LiCl (Immm), zinc substitutional on lithium (Zn_Li), (110)-oriented, in-plane biaxial strain of +1.5%, 1 of 27 sites doped / PBE / computed widest gap near the Fermi level 3.685 eV / computed gap between filled and empty levels 0.395 eV [experimental value: undoped LiCl (rock salt, Fm-3m): band gap = 9.4 eV (mostly low-temperature values)]
Cs2AgCrCl6 (P-3m1) / HSE06 / computed widest gap near the Fermi level 3.193 eV / computed gap between filled and empty levels 3.193 eV / largest spin moment on one atom 2.978 μB
WMo3SeTe7 (P3m1), neutral tellurium vacancy (V_Te) (site 1 of 7), periodic cell with 36 atoms / HSE06 / computed widest gap near the Fermi level 0.830 eV / computed gap between filled and empty levels 0.830 eV / net spin moment of the cell 2 μB / largest spin moment on one atom 0.804 μB
ZnIn2S4 (I-4) / WC / computed widest gap near the Fermi level 1.493 eV / computed gap between filled and empty levels 1.493 eV [experimental value: ZnIn2S4 (phase not stated): band gap = 2.96 eV (single crystal, 80 K, cathodoluminescence)]
CdZnTe2 (P3m1), In substituting for Cd (site 2 of 3), 8.33% In / PBEsol / computed widest gap near the Fermi level 0.569 eV / computed gap between filled and empty levels 0.000 eV
CsAgO (I4/mmm) / LDA / computed widest gap near the Fermi level 1.422 eV / computed gap between filled and empty levels 1.422 eV
rock-salt GaN (Fm-3m), neutral O interstitial, 32-atom cell / r2SCAN+D3(BJ) / computed widest gap near the Fermi level 1.121 eV / computed gap between filled and empty levels 1.121 eV [experimental value: undoped GaN (wurtzite, P63mc): band gap = 3.5 eV]
InGaSe2, neutral indium on the gallium site (In_Ga) in a sheet, periodic cell with 32 atoms / TPSS / computed widest gap near the Fermi level 1.719 eV / computed gap between filled and empty levels 1.719 eV
SnTi2O6 (C2) / HSEsol / computed widest gap near the Fermi level 5.305 eV / computed gap between filled and empty levels 5.305 eV
Zn4SnSiO8 (F-43m), phosphorus substitutional on oxygen (P_O) (1-fold site), 1-in-32 replacement / HSE06 (remark: doubtful) / computed widest gap near the Fermi level 1.004 eV / computed gap between filled and empty levels 1.004 eV
SnGeS4 (I-4), Bi substituting for Ge, 1 in 5 / HSE06@PBE / computed widest gap near the Fermi level 1.425 eV / computed gap between filled and empty levels 0.757 eV / net spin moment of the cell 1 μB / largest spin moment on one atom 0.113 μB
Cd2SSe (P1) / vdW-DF / computed widest gap near the Fermi level 0.967 eV / computed gap between filled and empty levels 0.967 eV
Ge3SiO8 (C2/m) / r²SCAN / computed widest gap near the Fermi level 3.216 eV / computed gap between filled and empty levels 3.216 eV
Al3As2Sb (P3m1) / HSE06 / computed widest gap near the Fermi level 1.458 eV / computed gap between filled and empty levels 1.458 eV
GaAl4P5 (Cm) / HSEsol / computed widest gap near the Fermi level 2.172 eV / computed gap between filled and empty levels 2.172 eV
LaY2LuO6 (P3m1), neutral lanthanum on the yttrium site (La_Y) (4-fold site), periodic cell with 30 atoms / PBEsol / computed widest gap near the Fermi level 3.724 eV / computed gap between filled and empty levels 3.724 eV